Calculated properties

We ran MACE-MPA-0 (machine-learned potential) on orthorhombic Pt$_{4}$IrCo in Cmmm and found that its enthalpy of formation is -0.01 eV per atom.
We ran PBEsol on tetragonal PbCoZrLi in P4$_{2}$22 and found that its enthalpy of formation is -0.13 eV per atom.
We ran MACE-MPA-0 (machine-learned potential) on cubic AlLiNiSc in F-43m and found that its enthalpy of formation is -0.44 eV per atom.
We ran SCAN+rVV10 on orthorhombic NTe in Cmcm (initial space group P21/c) and found that its enthalpy of formation is 0.82 eV per atom.
When Sr2LiAl7 in P-4m2 is calculated with OFR2, the enthalpy of formation is -0.26 eV per atom.
As measured, SnBr2 (Pnma) has a formation enthalpy of -61.4 kcal/mol (298 K). We ran revTPSS on SnBr2 in P-3m1 (remark: doubtful: it includes the strain energy of another functional's geometry) and found that its enthalpy of formation is -0.85 eV per atom.
When Ag5Pd5Sn2 in Pmmm is calculated with rSCAN (remark: doubtful: it includes the strain energy of another functional's geometry), the enthalpy of formation is -0.19 eV per atom.
When rhombohedral CdPb$_{4}$S$_{3}$Se$_{2}$ in R3m is calculated with LAK (remark: doubtful: it includes the strain energy of another functional's geometry), the enthalpy of formation is -0.70 eV per atom.
We ran LDA on tetragonal Sn$_{4}$CdTe$_{5}$ in I4/mmm (remark: doubtful: it includes the strain energy of another functional's geometry) and found that its enthalpy of formation is -0.27 eV per atom.
We ran WC on inverse Heusler Mn2CoAl in F-43m (remark: doubtful: it includes the strain energy of another functional's geometry) and found that its enthalpy of formation is -0.26 eV per atom.
When monoclinic Ta$_{2}$GaAlO$_{8}$ in Cm is calculated with r²SCAN, the enthalpy of formation is -2.97 eV per atom.
When orthorhombic Zn$_{4}$SnO$_{5}$ in Immm is calculated with MACE-MPA-0 (machine-learned potential), the enthalpy of formation is -1.24 eV per atom.
When monoclinic SbS$_{2}$ in C2/m (initial space group C2/m) is calculated with rev-vdW-DF2, the enthalpy of formation is -0.35 eV per atom.
When tetragonal MnRbS$_{2}$ in I-4m2 is calculated with SCAN+rVV10 (remark: not the ground state), the enthalpy of formation is -1.08 eV per atom.
We ran PBEsol on GaBSi4Sb2 in I-4 and found that its enthalpy of formation is 0.15 eV per atom.
When orthorhombic In$_{2}$PtCe in Cmcm is calculated with optPBE-vdW (remark: doubtful: it includes the strain energy of another functional's geometry), the enthalpy of formation is -0.63 eV per atom.
As measured, InPd2 (Pnma) has a formation enthalpy of -181.2 kJ/mol (powder, 320 K, liquid-tin solution calorimetry). When monoclinic InPd$_{2}$ in C2/m is calculated with r2SCAN+SOC, the enthalpy of formation is -0.56 eV per atom.
When tetragonal Li$_{2}$CsBr$_{3}$ in P-4m2 is calculated with HSE06, the enthalpy of formation is -1.79 eV per atom.
When orthorhombic Sn$_{2}$GeSi$_{5}$ in Imm2 is calculated with PET-MAD-S 1.6 (machine-learned potential), the enthalpy of formation is 0.13 eV per atom.
When tetragonal C$_{7}$Si in P-4m2 is calculated with LDA (remark: doubtful: it includes the strain energy of another functional's geometry), the enthalpy of formation is 0.32 eV per atom.
We ran r²SCAN on Au4AgBi in C2/m and found that its enthalpy of formation is 0.05 eV per atom.
We ran MS2 on rhombohedral Ag$_{4}$CaP$_{2}$ in R-3m (remark: doubtful: it includes the strain energy of another functional's geometry) and found that its enthalpy of formation is -0.23 eV per atom.
When rhombohedral SnZnRh$_{4}$Sc$_{2}$ in R-3m is calculated with PET-OMat-S (machine-learned potential), the enthalpy of formation is -0.84 eV per atom.
When orthorhombic Ga$_{2}$Ba$_{2}$O$_{5}$ in Imma is calculated with r²SCAN, the enthalpy of formation is -2.50 eV per atom.